DFT results

Formula; Symmetry; Case; experimental value; Theory; Mean atomic volume [A^3/atom]
C₆MoTa₅; #12; under 20 GPa; -; r2SCAN; 10
ordered Si₀.₅Ge₀.₅; #164; ε_biax = +1.5% in the (0001) plane; -; PET-OMAD-S (machine-learned potential); 22
GaSe₄Ta; #10; [001] axis strained uniaxially by -1.5%; -; PBE+D3(BJ); 22
Mn₃O₆Se; #146; -; -; PBEsol; 11
ordered Na₀.₅Li₀.₅YTe₂; #8; -; -; PBEsol; 29
WAl; R-3m; -; -; PBE; 16
AgCo; #166; -; -; MACE-MPA-0 (machine-learned potential); 15
Mo4SSe7; P3m1; +0.5% biaxial strain in the (0001) plane; -; PET-OMat-S+D3(BJ) (machine-learned potential); 20
PbMg3S4; R3m; at 1.5 GPa; -; PBEsol; 24
NaNbO3; P4mm; -; NaNbO3 (Pbcm): volume 11.88 Å³/atom (diffraction); PBEsol; 12
CuO₂; #227; ε_biax = +2% in the (001) plane; unstrained CuO2 (Fmmm): volume 18.93 Å³/atom (diffraction); SevenNet-l3i5 (machine-learned potential); 12
InAl2As2Sb; Imm2; -0.8% uniaxial strain along [010]; -; PBEsol; 26
Si₄TaTi₂V; #47; [100] axis strained uniaxially by +1.2%; -; PBEsol; 14
AuNiIn; P63/mmc; -; -; PBEsol; 16
Au; #229; -; Au (Fm-3m): volume 16.88 Å³/atom (293 K, diffraction); PBEsol; 17
Si₈Ti₃W; #38; [100] axis strained uniaxially by +2%; -; PET-OMAD-S (machine-learned potential); 14